Experimentally, undoped Ba2InSbSe5 (Cmc21) has an optical gap of 1.92 eV (at an unstated temperature). When the S<sub>Se</sub> defect (next to 1 In and 2 Sb) in Ba<sub>2</sub>InSbSe<sub>5</sub> (space group P2<sub>1</sub>) (substituted fraction x = 1/20) is calculated with HSE03 (remark: doubtful: the cells may differ in a second way, such as a distortion that only some of them made, so their differences needn't come from the stated change), the calculated widest gap near the Fermi level is 1.246 eV and the calculated gap between filled and empty levels is 1.246 eV.
When the (11-20) surface of Li2BaCaP2 (space group P-3m1) (11.0 Å film) is calculated with DFT-r2SCAN, the surface energy is 0.77 J/m2.
When a neutral Se vacancy (site 2 of 3) in Ga4Se3Te3 (space group Cm) (30-atom cell, from the pure elements) is calculated with MS1 (remark: doubtful: it includes the strain energy of another functional's geometry), the formation energy is 2.12 eV.
When intermetallic Sc<sub>2</sub>RuAl<sub>3</sub> (space group P6<sub>3</sub>/mmc) is calculated with mBEEF, the density of states within about 0.4 eV of the Fermi level is 0.568 states/eV per atom.
When a (100)-oriented surface of vanadium bismuth oxide (VBiO<sub>3</sub>) (space group Pnma) (5.6 Å thick layer) is calculated with HSE12 (remark: doubtful: this k-mesh is coarse for a metal), the electron affinity is 2.98 eV.
When the Te<sub>Nb</sub> defect in ferroelectric lithium metaniobate (space group R3c) (doped with 12.5% tellurium) is calculated with DFT-r2SCAN, the lattice constant a is 5.143 Å, the lattice constant c is 13.90 Å, the mean distance from the doped site to its 6 nearest neighbours is 2.033 Å and the change in volume per atom is 0.304 %.
When a sheet of platinum vanadium selenide (PtV<sub>2</sub>Se<sub>6</sub>) (space group C2/m) (2-layer stack) is calculated with r2SCAN+D3(BJ), the work function is 5.61 eV.
When La2PtAs2 (space group P63/mmc) is calculated with r2SCAN+D3(BJ), the density of states within about 0.4 eV of the Fermi level is 0.211 states/eV per atom.
We ran DFT-HSE06 on the (010) surface of Ba6O5F (space group C2/m) (11.6 Å film) and found that its work function is 2.55 eV.
When the Ti<sub>Zr</sub> defect (next to 1 S and 5 Se) in Hf<sub>2</sub>Zr<sub>2</sub>S<sub>3</sub>Se<sub>5</sub> (space group Pm) (substituted fraction x = 1/4) is calculated with HSE06+D3(BJ) (remark: doubtful: it includes the strain energy of another functional's geometry), the substitution energy is 0.93 eV.
When a (110)-oriented surface of intermetallic CaAg<sub>2</sub>In (space group Fm-3m) (9.8 Å thick layer) is calculated with PET-OMAD-S (machine-learned potential), the surface energy is 0.67 J/m2.
We ran DFT-PBEsol on Mo substituting for Hf in AlB2-type HfB2 (space group P6/mmm) (1 in 8) and found that its substitution energy is 2.26 eV.
We ran HISS on S substituting for Br in PtCl2Br2 (space group P-1) (1 in 14) and found that its calculated widest gap near the Fermi level is 2.061 eV, its calculated gap between filled and empty levels is 2.061 eV, its net spin moment of the cell is 1 μB and its largest spin moment on one atom is 0.688 μB.
We ran DFT-r2SCAN on the (100) surface of BaRhGe3 (space group I4mm) (11.3 Å film) and found that its calculated band gap is 0.00 eV.
Experimentally, bulk HfNi2Al (Fm-3m) has a band gap of 0 eV (a metal, no gap). When a (110)-oriented surface of L21 HfNi<sub>2</sub>Al (8.5 Å thick layer) is calculated with HSE12s+SOC, the calculated band gap is 0.00 eV.
When a (010)-oriented surface of intermetallic ScZr<sub>2</sub>Au<sub>6</sub> (space group C2/m) (15.3 Å thick layer) is calculated with DFT-r2SCAN, the surface energy is 1.03 J/m2.
We ran AM05 on PbSnTeS (space group Pmmm) and found that its calculated band gap is 0.00 eV.
We ran DFT-HSE06 on a (101)-oriented surface of indium aluminum telluride (In<sub>2</sub>AlTe<sub>4</sub>) (space group I-42m) (5.7 Å thick layer) (remark: doubtful: it includes the strain energy of another functional's geometry) and found that its surface energy is 0.19 J/m2.
When a (100)-oriented surface of intermetallic AgAl (space group C2/m) (12.2 Å thick layer) is calculated with DFT-HSE06 (remark: doubtful: it includes the strain energy of another functional's geometry), the surface energy is 1.13 J/m2.
We ran DFT-r2SCAN on barium lanthanum oxide (Ba<sub>4</sub>LaO<sub>5</sub>) (space group I4) and found that its volume is 20.3 Å³/atom.
When the W<sub>Sc</sub> defect in intermetallic ScGaAl (space group P-6m2) (substituted fraction x = 1/12) is calculated with SOGGA (remark: doubtful), the substitution energy is 2.94 eV.
When the (010) surface of SnHg3Se4 (space group Pmn21) (15.0 Å film) is calculated with HISS+SOC, the calculated smallest direct gap is 1.625 eV.
When the Au<sub>Ag</sub> defect in intermetallic SrScAg<sub>2</sub> (space group P4/mmm) (substituted fraction x = 1/16) is calculated with TM, the density of states within about 0.4 eV of the Fermi level is 0.804 states/eV per atom.
We ran DFT-r2SCAN on Ba3Zn4Ga2 (space group C2/m) and found that its lattice constant a is 12.66 Å, its lattice constant b is 4.409 Å and its lattice constant c is 9.260 Å.